Computed values

In5Al2Sb3As4 [R3m] / PET-OMAD-S (machine-learned potential) / cell volume per atom: 29.3 Å³ per atom
ordered GeSe0.5Te0.5 [R3m] / rev-vdW-DF2 / cell volume per atom: 26.8 Å³ per atom
Nb3W4Mo [P4/mmm] / PET-OMat-S (machine-learned potential) / cell volume per atom: 16.8 Å³ per atom
NaO3 [P21] / PET-OMat-S (machine-learned potential) / cell volume per atom: 14.1 Å³ per atom [measured: NaO3 (Imm2): volume 13.33 Å³/atom (diffraction)]
Ta5Zn [P-62m] / DFT-HSE06 / cell volume per atom: 17.9 Å³ per atom
ordered In2S0.5Se1.5Te [R3m] / rVV10 / cell volume per atom: 27.8 Å³ per atom
LaNaO2 [R-3m] / SevenNet-l3i5 (machine-learned potential) / cell volume per atom: 20.3 Å³ per atom
CsRb3HFBr2 [Pm] / DFT-PBEsol / cell volume per atom: 32.7 Å³ per atom
Ga2S3 [R-3c] / vdW-DF / cell volume per atom: 20.2 Å³ per atom [measured: Ga2S3 (Cc): volume 21.34 Å³/atom (294 K, diffraction)]
Co4NiPtGa6 [I4/mmm] / HISS / cell volume per atom: 11.9 Å³ per atom
Sc4PAsBi2 [P2/m] / r2SCAN+SOC / cell volume per atom: 23.0 Å³ per atom
YScAl2N4 [C2/m], +2.4% biaxial strain in the (010) plane / MACE-MPA-0+D3(BJ) (machine-learned potential) / cell volume per atom: 10.9 Å³ per atom
ordered BeHg0.5Zn0.5Se2 [Cm] / DFT-HSE06 / cell volume per atom: 21.4 Å³ per atom
CaRuPdIn [F-43m] / DFT-r2SCAN / cell volume per atom: 18.1 Å³ per atom
SrZrPt2 [P4/mmm] / r2SCAN+SOC / cell volume per atom: 21.7 Å³ per atom
Mg4Co [I4/m] / DFT-PBEsol / cell volume per atom: 18.3 Å³ per atom
Ga2STe2 [Imm2] / DFT-r2SCAN / cell volume per atom: 29.2 Å³ per atom
RuMn [R-3m] / PET-OMat-S (machine-learned potential) (remark: not the ground state) / cell volume per atom: 12.5 Å³ per atom
In3Al3As2Sb4 [P3m1] / SevenNet-l3i5 (machine-learned potential) / cell volume per atom: 31.1 Å³ per atom
AuCuIn4 [P4/mmm], +1% biaxial strain in the (110) plane / OFR2 / cell volume per atom: 22.1 Å³ per atom
PtNO2F6 [Cmmm], at 2 GPa / rVV10 / cell volume per atom: 12.1 Å³ per atom
BaAg2SnS2Se2 [C2], +1% biaxial strain in the (001) plane / DFT-HSE06 / cell volume per atom: 27.6 Å³ per atom
MgSnPAs [I212121] / WC / cell volume per atom: 26.1 Å³ per atom
Sr2AlO3H [I4mm], -1.5% biaxial strain in the (110) plane / DFT-r2SCAN / cell volume per atom: 12.6 Å³ per atom